First-principles data

Calculations on CdZn3Se3Te (R3m) with LDA yield an electron effective mass m* of 0.07 m0.
With PBEsol, we obtain for LiFeHf2O6 (R3) (remark: doubtful) an electron effective mass m* of 3.77 m0.
With PET-OMat-S (machine-learned potential), we obtain for Sn$_7$Ge (No. 121) a ΔE$_f$ of 0.1 eV/atom.
Calculations on Nb$_2$Se$_5$ (No. 12) with PBEsol yield a ΔE$_f$ of -0.4 eV/atom.
Calculations on Y$_2$RhPd (No. 225) with PBEsol yield an electrical resistivity at 300 K of 8 μΩ cm.
With rVV10, we obtain for RuNiMgGa (No. 216) (on the lattice of RuNiZnGa) a lowest q = 0 optical phonon frequency ν$_{opt}$ (minus sign if imaginary) of 194.3 cm⁻¹.
With SevenNet-0+D3(BJ) (machine-learned potential), we obtain for Gd2S3-type yttrium(III) oxide a V/N of 13 Å3/atom. As measured, Y2O3 (Ia-3) has a volume of 14.81 Å³/atom (diffraction).
Calculations on GaB3N4 (P-43m) with GLLB-SC yield a hole eff. mass (directional harmonic avg.) of 0.713 m0.
Calculations on zinc gallium sulfide (ZnGa$_2$S$_4$) (No. 12) with r2SCAN+rVV10 yield a V/N of 20 Å3/atom.
Calculations on InGa$_2$BP$_4$ (No. 160) (-0.5% biaxial strain in the (0001) plane) with evGW0@r2SCAN yield a theoretical direct gap E$_g$,dir of 0.989 eV.
With PBEsol, we obtain for HfZr$_2$GeO$_8$ (No. 121) a V/N of 11 Å3/atom.
Calculations on MgCdGe$_2$As$_4$ (No. 82) (at 1 GPa) with r2SCAN yield a V/N of 25 Å3/atom.